Calculated properties

Calculations on crocoite (lead(II) chromate) with PBE+U yield an a-axis lattice constant of 6.919 Å, a b-axis lattice constant of 7.649 Å, a c-axis lattice parameter of 8.829 Å and a lattice angle β of 126.62 degrees. In experiments on it, b = 7.406 Å (4.5 K, time-of-flight neutron powder diffraction, on the paper's own axes).

Calculations on hcp yttrium (P63/mmc, No. 194) with BEEF-vdW yield an a-axis lattice constant of 3.655 Å and a c-axis lattice parameter of 5.672 Å. As measured, Y (P63/mmc) has a = 3.663 Å (hcp, 293 K).

Calculations on benitoite (BaTiSi3O9) with DFT (r2SCAN) yield an a-axis lattice constant of 6.653 Å and a c-axis lattice parameter of 9.797 Å. Measurements on it find a = 6.64, c = 9.754 Å (benitoite, low-pressure hexagonal, single crystal, 294 K, single-crystal X-ray diffraction).

With vdW-DF3-opt2, we obtain for C15 HfZn2 (Fd-3m, No. 227) an a-axis lattice constant of 7.275 Å. Experiment gives it a = 7.32 Å (experimental value quoted from Drašner and Blažina).

Calculations on Pb4Ga4GeS12 (P-421c, No. 114) with revPBE+D3 yield an a-axis lattice constant of 12.597 Å and a c-axis lattice parameter of 5.993 Å. In experiments on it, a = 12.673, c = 6.128 Å (tetragonal).

Calculations on ytterbium dichloride (Pbca, No. 61) with r2SCAN+D4 yield an a-axis lattice constant of 6.617 Å, a b-axis lattice constant of 12.914 Å and a c-axis lattice parameter of 6.878 Å. When it is measured, a = 6.7, b = 13.18, c = 6.96 Å (diffraction, on the paper's own axes).

Calculations on Cs2HgSe2 (Pbam) with rVV10 yield an a-axis lattice constant of 8.298 Å, a b-axis lattice constant of 10.285 Å and a c-axis lattice parameter of 4.772 Å. In the lab, Cs2HgSe2 (Pbam) shows a = 8.185, b = 10.33, c = 4.711 Å (single crystal, 100 K, single-crystal X-ray diffraction, on the paper's own axes).

Calculations on wolframite indium orthoniobate with HSE06+D3 yield an a-axis lattice constant of 4.820 Å, a b-axis lattice constant of 5.742 Å, a c-axis lattice parameter of 5.108 Å and a lattice angle β of 91.08 degrees. Experimentally, it has a = 4.836, b = 5.771, c = 5.144 Å (powder X-ray diffraction, on the paper's own axes).